Computed values

NiO in Fm-3m, no. 225, (001)-plane biaxial strain: +2% by PBEsol (remark: not the ground state) -> electronic density of states near the Fermi level (within about 0.2 eV) 0.860 states/eV per atom, average Fermi velocity 3.507 10⁵ m/s, spin polarization ratio near the Fermi energy -18.58 %, largest local spin magnetic moment μ_spin 1.020 μ_B, elastic strain energy 4.897 meV per atom, mean in-plane stress σ_∥ (positive = tensile) 4.501 GPa [expt.: unstrained NiO (Fm-3m): ordered moment = 1.8 μB (for Ni, neutron diffraction)]
ordered K0.5Li0.5NbO3 in C2, no. 5, (001) biaxial strain, ε_∥ = +2.4%, ε_⊥ = 0 by HSE06@PBE -> calculated minimum direct band gap 5.396 eV
ordered W0.25Mo0.75S2 in Imm2, no. 44, (010)-plane biaxial strain: -1.5% by PBE+D3(BJ) (remark: doubtful) -> effective mass of electrons 0.51 m0
Zn2AsBr in P3m1, no. 156 by PBE -> cell volume per atom 27.5 Å³/atom
C54 NbSi2 by PBE (remark: without LO-TO splitting) -> highest phonon wavenumber at q = 0 (without LO–TO splitting) 403 1/cm
zinc-blende GaSb, [001] axis strained uniaxially by -1.6% by PET-OMat-S (machine-learned potential) -> cell volume per atom 29.8 Å³/atom
hexagonal InN by GFN1-xTB (tight binding) -> elastic stiffness coefficient c44 22.87 GPa, ν_VRH 0.335, Vickers hardness H_V from an empirical formula 4.314 GPa, polycrystalline longitudinal sound velocity 4.326 km/s, S-wave velocity of the polycrystalline material 2.157 km/s, Debye temperature from elastic constants 278.0 K [expt.: Vickers hardness = 11.2 GPa, Debye temperature = 660 K (298 K); InN (P63mc): C44 = 55 GPa (film, grazing-incidence inelastic x-ray scattering)]
Rb2WBr6 in Fm-3m by PET-OMat-S (machine-learned potential) -> incompressibility 9 GPa
alpha-LiAlO2 in R-3m, no. 166 by PBEsol+D3(BJ) -> harmonic mean of the directional hole effective masses 1.685 m0
Nb2O5 in Pmmn, no. 59 by PBEsol -> arithmetic mean of the Voigt and Reuss shear moduli 54.30 GPa, aggregate Young's modulus Y (VRH) 146.6 GPa, ν_VRH 0.350, polycrystalline longitudinal sound velocity 7.208 km/s, S-wave velocity of the polycrystalline material 3.460 km/s [expt.: Nb2O5 (P2/m): shear modulus = 58.5 GPa (polycrystal, 295 K, sonic resonance), Poisson's ratio = 0.32 (polycrystal, 295 K, sonic resonance); Nb2O5 (phase not stated): Young's modulus = 180 GPa (298 K)]
8H-SiC, [0001] axis strained uniaxially by -1.5% by LDA -> cell volume per atom 10.0 Å³/atom [expt.: unstrained SiC (8-layer polytype, P63mc): volume = 10.34 Å³/atom (diffraction)]
Hf2TiVO8 in Cm, no. 8, (100)-plane biaxial strain: -1% by r2SCAN -> cell volume per atom 12.9 Å³/atom